Computed values

B2 CsCl(110), thickness t = 23.0 Å by DFT (PBEsol) => average distance from each atom to its closest neighbor 3.492 Å, slab thickness between the outermost nuclei 20.02 Å, smallest interatomic separation 3.465 Å
trigonal Ga3PAs2 in P3m1, V_{Ga} (q = 0) defect (site 6 of 6), cell size N_atoms = 36 by HSE06 hybrid DFT (remark: doubtful: the moment doesn't fit the electron count, so bands are partly filled on this k-mesh) => theoretical HOMO-LUMO energy gap ΔE_HL 0.000 eV, total magnetization of the cell 2 μ_B, largest on-site spin moment 0.287 μ_B
cubic AuSb2(001) in Pa-3, thickness t = 10.2 Å by r²SCAN+D4 => average DOS within approximately ±0.2 eV of the Fermi level 0.370 states/eV per atom
hexagonal RuIr(11-20) in P-6m2, thickness t = 9.5 Å by DFT-LDA (remark: doubtful: it includes the strain energy of another functional's geometry) => surface formation energy 4.3 J m⁻²
stishovite (SiO2) by DFT (PBE) => unit cell dimension a 4.236 Å, unit-cell parameter c 2.690 Å, density ρ 4.133 g cm⁻³, average distance from each atom to its closest neighbor 1.774 Å, smallest interatomic separation 1.774 Å [observed: a = 4.179, c = 2.665 Å (powder), density = 4.3 g/cm³ (stishovite, approximate)]
Sn5GeS3Se3, 2D form by DFT (PBEsol) (remark: doubtful) => E_vac − E_VBM 4.4 eV
alpha-GeTe, Sb_{Ge} defect, 1 in every 16 substituted by r2SCAN meta-GGA => unit cell dimension a 4.199 Å, unit-cell parameter c 11.05 Å, average bond length at the dopant site (6 nearest neighbors) 3.116 Å, relative change in volume per atom 0.429 %
GaAlN2, (11-20) film, about 8 Å thick, with In for the outermost Ga by r²SCAN+rVV10 => E_vac − E_VBM 5.4 eV
monoclinic In5GaAs5P in Pm by DFT-LDA => cell volume per atom 26 A^3/atom
tetragonal MoNi(101) in P4/mmm, thickness t = 8.6 Å by DFT (PBEsol) => average DOS within approximately ±0.2 eV of the Fermi level 0.996 states/eV per atom
hexagonal Ba2ScCAs(11-20) in P-6m2, thickness t = 6.3 Å by DFT (PBE) => E_vac − E_F 2.8 eV
tetragonal YTiGe(100) in P4/nmm, thickness t = 6.0 Å by r2SCAN meta-GGA => E_vac − E_F 3.7 eV
monoclinic YSc4N5 in C2/m by DFT (PBEsol) => formation energy from the elements -2.0 eV atom⁻¹
C15 HfZn2 in Fd-3m, Au substituting for Zn, 1 in 16 by r2SCAN meta-GGA => average DOS within approximately ±0.4 eV of the Fermi level 0.842 states/eV per atom
hexagonal ZrReSi in P-62m by r2SCAN meta-GGA => average DOS within approximately ±0.2 eV of the Fermi level 0.253 states/eV per atom
hexagonal HfN(10-10) in P63/mmc, thickness t = 8.1 Å by vdW-DF-C09 => E_vac − E_F 3.2 eV [observed: HfN (Fm-3m): work function = 3.7 eV]
monoclinic GeSi2N4 in Pm by revPBE+D3(BJ) => theoretical maximum gap around the Fermi energy 3.760 eV, theoretical HOMO-LUMO energy gap ΔE_HL 3.760 eV
monoclinic Ti2C in C2/m by DFT (PBE) => average DOS within approximately ±0.4 eV of the Fermi level 0.646 states/eV per atom
monoclinic InSe in C2/m, 2D form, 2 monolayers by DFT-LDA => E_vac − E_VBM 5.7 eV
trigonal Ru2Co3Rh in P3m1 by PET-OMat-S (machine-learned potential) => cell volume per atom 13 A^3/atom
MoTe2, sheet by revPBE => average DOS within approximately ±0.4 eV of the Fermi level 0.292 states/eV per atom
hexagonal HfZrN2 in P-6m2, Ti_{Zr} defect, 1 in every 9 substituted by DFT (PBEsol) => average DOS within approximately ±0.4 eV of the Fermi level 0.257 states/eV per atom
face-centered cubic Ru(111), thickness t = 6.5 Å by DFT (PBEsol) => E_vac − E_F 5.2 eV [observed: Ru (P63/mmc): work function = 4.5 eV]
CoNiB2 in P21/m, (100) surface, 3.7 Å film by DFT (PBEsol) => E_vac − E_F 5.2 eV